Simulation summary

Formula; Space group; Case; Theory; Remark; Result; lab value
trigonal MgBeO2; P3m1; +1% [1-100] uniaxial strain; r2SCAN meta-GGA; -; calculated band gap 5.3 eV; -
51R-SiC; R3m; +0.5% (0001) biaxial strain; MACE-MPA-0 (machine-learned potential); -; "energy relative to the unstrained cell 0.942 meV/atom; mean in-plane stress, positive in tension 2.834 GPa"; -
orthorhombic WMoN2; Pmm2; -; DFT-LDA; without LO-TO splitting; highest zone-center phonon 595 cm⁻¹; -
monoclinic TaVS5; Pm; -; r2SCAN meta-GGA; doubtful: it includes the strain energy of another functional's geometry; formation energy -0.6 eV per atom; -
trigonal CsBiMo2O8; P-3m1; -; HSE06@PBE; -; calculated band gap 4.9 eV; -
rhombohedral Pb2SSe; R-3m; -; GGA-PBEsol; -; calculated band gap 0.2 eV; PbS0.5Se0.5 (alloy, Fm-3m): band gap 0.33 eV (300 K)
GeSb2Te4; -; 2D sheet; HSE06 hybrid DFT; doubtful: the step to a band edge, which was taken from another method's bands, may not hold here; calculated band gap 0.6 eV; -
rhombohedral CuAlC2O6; R-3; -0.75% (0001) biaxial strain; GGA-PBEsol; -; strain normal to the (0001) plane 0.753 %; -
rhombohedral NaLiNb2O6; R3; +3% [0001] uniaxial strain; GGA-PBE; doubtful: the result may have an error that comes from the set-up or the analysis; electron effective mass 1.57 electron masses; -
tetragonal RhPd; P4/mmm; -2.4% [110] uniaxial strain; MACE-MPA-0 (machine-learned potential); -; volume 15 Å³ per atom; -
InGa2Al2Sb5; Imm2; at 6 GPa; PBE+D3(BJ); -; volume 28 Å³ per atom; -
tetragonal Sr2HfSnO6; P4/mmm; -; GGA-PBE; -; volume 14 Å³ per atom; -